Simulation summary

At the PBE level, AgCs2SbBr6 (P4/mmm, tetragonal) (at 6 GPa) shows a density of electronic states g(E) within roughly 0.2 eV on either side of the Fermi level of 0.127 states/eV per atom.
At the r2SCAN level, wurtzite InP (P6_3mc, hexagonal) (-1% uniaxial strain parallel to [0001]) shows a calculated band gap Eg of 1.17 eV. In the lab, InP (P63mc) shows a band gap of 1.42 eV (nanostructure, 300 K, photoluminescence).
At the HSE06 level, orthorhombic VCrO4 (Cmcm, orthorhombic) (-1.5% uniaxial strain parallel to [001]) shows a calculated band gap Eg of 3.09 eV. Experiment gives VCrO4 (Cmcm) an optical gap of 2.62 eV (from a Tauc plot for direct transitions, at room temperature, by optical absorption, on a pressed polycrystalline pellet).
At the PBE level, SnGe4 (R3m) (+2.4% biaxial strain in the (010) plane, other dimensions held) shows an energy difference ΔE with respect to the unstrained lattice of 10.45 meV/atom and an average in-plane normal stress (+ tensile, − compressive) of 2.565 GPa.
According to PET-MAD-S 1.6 (machine-learned potential), InGa3Sb4 (Pm) has a volume of 30.4 Å3/atom.
According to vdW-DF-cx, In4Al2N3P3 (Cm) (+2.25% shear strain between [010] and [100]) has a density of electronic states g(E) within roughly 0.4 eV on either side of the Fermi level of 0.108 states/eV per atom.
At the HSEsol level, AlYN2 (R-3m, rhombohedral) shows a calculated smallest direct gap of 3.286 eV.
At the PBE+D3(BJ) level, WMoSe2Te2 (P3m1) (at 1.5 GPa) shows a calculated band gap Eg of 0.54 eV.
According to LAK, LaMnMg2 (P4/mmm) has a density of electronic states g(E) within roughly 0.2 eV on either side of the Fermi level of 0.851 states/eV per atom, a mean magnitude of the group velocity on the Fermi surface of 4.035 10⁵ m/s, a spin polarisation near the Fermi level of -5.25 % and a largest local spin magnetic moment μ_spin of 4.055 μB.
At the PBE level, rock-salt AgCl (Fm-3m, cubic) ((110) biaxial strain, ε = -3%) shows a volume of 21.7 Å3/atom. Experimentally, unstrained AgCl (Fm-3m) has a volume of 21.33 Å³/atom (diffraction).
According to GFN1-xTB (tight binding), MoNbS4 (R3m, rhombohedral) (remark: without LO-TO splitting) has a maximum zone-center phonon frequency (no LO-TO splitting) of 393 cm-1.
According to GFN1-xTB (tight binding), SiC (P-6m2, hexagonal) has a density of electronic states g(E) within roughly 0.2 eV on either side of the Fermi level of 0.405 states/eV per atom, a mean magnitude of the group velocity on the Fermi surface of 5.684 10⁵ m/s and a ΔE relative to P3m1 of 861.5 meV/atom.
According to PET-MAD-S 1.6 (machine-learned potential), a two-dimensional crystal of In2ZnS4 (remark: without LO-TO splitting) has a maximum zone-center phonon frequency (no LO-TO splitting) of 386 cm-1.
According to MACE-MPA-0+D3(BJ) (machine-learned potential), PtHfS4 (P2/m, monoclinic) (-3% uniaxial strain parallel to [001]) has an energy difference ΔE with respect to the unstrained lattice of 5.124 meV/atom and a σ_uniaxial (tensile > 0) of -2.742 GPa.
At the PBEsol+D3(BJ) level, LiGa (Fd-3m) (on the lattice of LiAl) shows a density of electronic states g(E) within roughly 0.2 eV on either side of the Fermi level of 0.185 states/eV per atom and a mean magnitude of the group velocity on the Fermi surface of 5.509 10⁵ m/s.
At the PBEsol level, Sn2LaKO6 (I-42m, tetragonal) ((001) biaxial strain, ε = -2.25%) shows a volume of 12.9 Å3/atom.
At the rev-vdW-DF2 level, anatase (TiO2) (-1.2% uniaxial strain parallel to [001]) shows a calculated smallest direct gap of 2.355 eV. In the lab, unstrained TiO2 (anatase, I41/amd) shows a smallest direct gap of 3.5 eV.
According to HSE06@PBE, beta-quartz SiO2 ((10-10) biaxial strain, ε = +2.4%) has a calculated smallest direct gap of 7.510 eV. Experiment gives unstrained SiO2 (P42/mnm) an optical gap of 8.75 eV (single crystal, 290 K, optical absorption threshold).
According to PBEsol, GaInN2 (Cm, monoclinic) (-0.5% uniaxial strain parallel to [010]) has an energy difference ΔE with respect to the unstrained lattice of 0.232 meV/atom and a σ_uniaxial (tensile > 0) of -1.000 GPa.
At the LDA level, Ga4SbAs3 (P3m1) shows a heat of formation of -0.25 eV/atom.
According to HSE06@PBE, GaInO3 (R32, rhombohedral) has a calculated band gap Eg of 2.90 eV. As measured, GaInO3 (β-Ga2O3 type, C2/m) has a band gap of 3.3 eV (approximate).
At the PBEsol level, Zn6S5Se (P3m1, trigonal) ((0001) biaxial strain, ε = +0.75%) shows a volume of 19.9 Å3/atom.
At the r2SCAN level, hcp Al (P6_3/mmc, hexagonal) shows a density of electronic states g(E) within roughly 0.2 eV on either side of the Fermi level of 0.381 states/eV per atom, a mean magnitude of the group velocity on the Fermi surface of 15.28 10⁵ m/s, a Voigt–Reuss–Hill shear modulus of 30.47 GPa, a polycrystalline Young's modulus (Hill) of 82.05 GPa, an elastic stiffness coefficient c11 of 143.3 GPa and an elastic stiffness coefficient c12 of 66.92 GPa. Experimentally, Al (Fm-3m) has a shear modulus of 26.1 GPa (293 K) and a Young's modulus of 70 GPa (bulk).
At the PBEsol level, Al4PAs3 (R3m, rhombohedral) ((0001) biaxial strain, ε = -3%) shows a unit-cell edge length a of 3.858 Å, a lattice parameter c of 39.66 Å, a volumetric mass density of 3.542 g/cm³, a mean distance to the closest neighbouring atom of 2.390 Å, a minimum first-shell distance around Al of 2.364 Å and a maximum first-shell Al–neighbour separation r_max of 2.451 Å.
At the vdW-DF-C09 level, AlAgPtCo (P4mm, tetragonal) shows a magnetic moment per atom of 0.29 μB/atom.
According to GFN1-xTB (tight binding), Ge2Si (C2/m, monoclinic) ((001) biaxial strain, ε = +0.5%) has a calculated band gap Eg of 0.26 eV.
According to PBE0, GaIn5N6 (P-4m2, tetragonal) has a calculated band gap Eg of 1.44 eV.
According to HSE06@PBE, InGa3O6 (Cm) (-0.8% biaxial strain in the (100) plane) has a calculated smallest direct gap of 3.513 eV. Experiment gives In0.5Ga1.5O3 (alloy, monoclinic beta-Ga2O3 type (dominant), C2/m) a band gap of 4.55 eV (film).
At the PBE level, AlIn4P5 (R3m, rhombohedral) (with the lattice vectors of In4AlAs5) shows a mean distance to the closest neighbouring atom of 2.608 Å and a mean bond length between the P site and its 4 nearest neighbours of 2.641 Å.
At the LAK level, Nb3Ta2C2N3 (Amm2, orthorhombic) shows a volume of 11.5 Å3/atom.
At the PBEsol level, ZnBe3O3Se (Pm, monoclinic) (+1.5% uniaxial strain parallel to [100]) shows a maximum first-shell Se–neighbour separation r_max of 2.789 Å and an average transverse strain of -0.403 %.
At the MACE-MPA-0 (machine-learned potential) level, Zr2SSe3 (C2, monoclinic) shows a heat of formation of -1.07 eV/atom.